Simulation summary

1. ZrNbS$_{3}$Te in P3m1, lattice parameters set to ZrReS$_{3}$Te values: PBE+D3(BJ) density of states within about 0.2 eV of the Fermi level 0.813 states/eV per atom
2. CrFeSb$_{2}$ in P$\bar{3}$m1: r2SCAN density of states within about 0.2 eV of the Fermi level 0.886 states/eV per atom, mean Fermi velocity 3.609 10⁵ m/s, spin polarisation near the Fermi level -46.47 %, largest spin moment on one atom 3.068 μB
3. ScVSiGe in Pmc21, -1.6% biaxial strain in the (100) plane: PBEsol density of states within about 0.2 eV of the Fermi level 0.374 states/eV per atom, energy relative to the unstrained cell 5.442 meV/atom, mean in-plane stress, positive in tension -3.567 GPa
4. 1H-CaAlSi: PBE+rVV10L density of states within about 0.2 eV of the Fermi level 0.346 states/eV per atom, mean Fermi velocity 6.538 10⁵ m/s
5. Pt$_{6}$TiSi$_{2}$ in P$\bar{6}$, ε$_{biax}$ = -2% in the (0001) plane: r2SCAN density of states within about 0.2 eV of the Fermi level 0.206 states/eV per atom, energy relative to the unstrained cell 7.930 meV/atom, mean in-plane stress, positive in tension -4.250 GPa
6. ordered Ta$_{0.5}$Nb$_{0.5}$N in Pmc2$_{1}$: PBE density of states within about 0.2 eV of the Fermi level 0.295 states/eV per atom
7. NbTiC$_{2}$ in P4/mmm: PBEsol density of states within about 0.2 eV of the Fermi level 0.326 states/eV per atom, mean Fermi velocity 6.322 10⁵ m/s
8. Fe$_{2}$RuPd in Pmmm, lattice parameters set to Fe$_{2}$CoPd values: PBE density of states within about 0.2 eV of the Fermi level 1.269 states/eV per atom, mean Fermi velocity 2.400 10⁵ m/s, spin polarisation near the Fermi level -22.95 %, largest spin moment on one atom 2.403 μB
9. Ni in Fm$\bar{3}$m: LDA density of states within about 0.2 eV of the Fermi level 1.605 states/eV per atom, mean Fermi velocity 2.946 10⁵ m/s, spin polarisation near the Fermi level -79.16 %, shear modulus (Hill average) 114.8 GPa, Young's modulus (Hill average) 299.8 GPa, elastic constant C11 351.1 GPa; vs experiment: shear modulus 76 GPa (fcc), Young's modulus 210 GPa (fcc), C11 248.1 GPa (single crystal, 300 K)
10. Zr$_{2}$Cd in I4/mmm: PBEsol density of states within about 0.2 eV of the Fermi level 0.789 states/eV per atom, mean Fermi velocity 3.600 10⁵ m/s, Drude plasma energy (mean over directions) 4.295 eV, Drude plasma energy (in the basal plane) 4.328 eV, Drude plasma energy (along c) 4.227 eV, resistivity times mean free path, ρλ (mean over directions) 13.09 10⁻¹⁶ Ω m²
11. CuAl$_{3}$ in R$\bar{3}$m, ε$_{biax}$ = +1.5% in the (11$\bar{2}$0) plane: r2SCAN density of states within about 0.2 eV of the Fermi level 0.342 states/eV per atom, mean Fermi velocity 10.58 10⁵ m/s
12. PtWS$_{2}$Te$_{2}$ in P3m1: PBE density of states within about 0.2 eV of the Fermi level 0.511 states/eV per atom
13. CoPdNi$_{2}$Ge$_{4}$ in Pm, ε = +1.5% along [100], all other strain components zero: optB86b-vdW density of states within about 0.2 eV of the Fermi level 0.317 states/eV per atom
14. TaSe2, sheet: PBEsol density of states within about 0.2 eV of the Fermi level 0.607 states/eV per atom
15. CoFe in P4/mmm: PBEsol density of states within about 0.2 eV of the Fermi level 1.115 states/eV per atom, spin polarisation near the Fermi level -42.01 %, largest spin moment on one atom 2.312 μB; vs experiment: CoFe (Pm-3m): ordered moment 2.9 μB (for Fe, ordered alloy, neutron diffraction and magnetometer)
16. ordered W$_{0.5}$Mo$_{0.5}$Si$_{2}$ in C2/m, ε_[001] = -3%, uniaxial: PBEsol density of states within about 0.2 eV of the Fermi level 0.105 states/eV per atom, energy relative to the unstrained cell 15.13 meV/atom, uniaxial stress, positive in tension -12.16 GPa
17. LaPt$_{2}$Ge$_{2}$ in I4/mmm, external pressure of 8 GPa: AM05 density of states within about 0.2 eV of the Fermi level 0.608 states/eV per atom
18. Fe2S3 in R-3c, +1.6% biaxial strain in the (0001) plane: LDA (remark: doubtful) density of states within about 0.2 eV of the Fermi level 0.382 states/eV per atom
19. HfV4N5 in Immm, on the lattice of HfTi4N5: PBE density of states within about 0.2 eV of the Fermi level 0.773 states/eV per atom
20. EuSnNAs in P3m1: PBE (remark: doubtful) density of states within about 0.2 eV of the Fermi level 0.745 states/eV per atom, spin polarisation near the Fermi level 9.73 %
21. Cu$_{2}$Bi$_{2}$SbNCl$_{2}$ in R3m, external pressure of 1.5 GPa: rev-vdW-DF2 density of states within about 0.2 eV of the Fermi level 0.501 states/eV per atom
22. ordered NiSi$_{0.25}$Ge$_{0.75}$ in Pm, external pressure of 6 GPa: r2SCAN density of states within about 0.2 eV of the Fermi level 0.262 states/eV per atom
23. B2 RuGa in Pm$\bar{3}$m: r2SCAN density of states within about 0.2 eV of the Fermi level 0.836 states/eV per atom, mean Fermi velocity 5.085 10⁵ m/s, Drude plasma energy (mean over directions) 7.583 eV, resistivity times mean free path, ρλ (mean over directions) 5.850 10⁻¹⁶ Ω m²
24. PdAg$_{4}$Cd$_{2}$In in R$\bar{3}$m: LDA density of states within about 0.2 eV of the Fermi level 0.295 states/eV per atom